First-principles data

At the HSE06 level, YCrB4 (Pbam) shows a theoretical band gap Eg of 0.00 eV. In the lab, it shows a band gap of 0.17 eV. According to HSE06, triclinic FePd15Se32 (P-1, triclinic) has a theoretical band gap Eg of 0.59 eV. According to DD-RSH-CAM with spin-orbit coupling, monoclinic ZnMoO4 (zinc molybdate) (P2/c, monoclinic) has a theoretical band gap Eg of 4.41 eV. When it is measured, the band gap is 3.22 eV (wolframite). According to r2SCAN, orthorhombic FeRu3O8 (Immm, orthorhombic) has a theoretical band gap Eg of 0.00 eV. At the HSE06 level, trigonal AgScSe2 (P3m1, trigonal) shows a theoretical band gap Eg of 2.02 eV. According to HSE06, tetragonal Li2GeN2 (I-42d, tetragonal) has a theoretical band gap Eg of 4.37 eV. At the DD-r²SCANH with spin-orbit coupling level, monoclinic Hg3SeS2 (C2, monoclinic) shows a theoretical band gap Eg of 2.30 eV. At the G0W0 with spin-orbit coupling level, γ-gallium selenide shows a theoretical band gap Eg of 2.18 eV. In the lab, it shows a band gap of 2.1 eV (Photoluminescence). At the r2SCAN level, hexagonal Nb2Fe3Ir (P63/mmc, hexagonal) shows a theoretical band gap Eg of 0.00 eV. According to HSEsol, triclinic Ga7Re(BF4)8 (P1, triclinic) has a theoretical band gap Eg of 2.56 eV. According to DD-r²SCANH with spin-orbit coupling, rhombohedral AlGeTe (R-3m, rhombohedral) has a theoretical band gap Eg of 1.29 eV. According to HSE06, tetragonal AgHg2AlSe4 (I-42m, tetragonal) has a theoretical band gap Eg of 0.95 eV.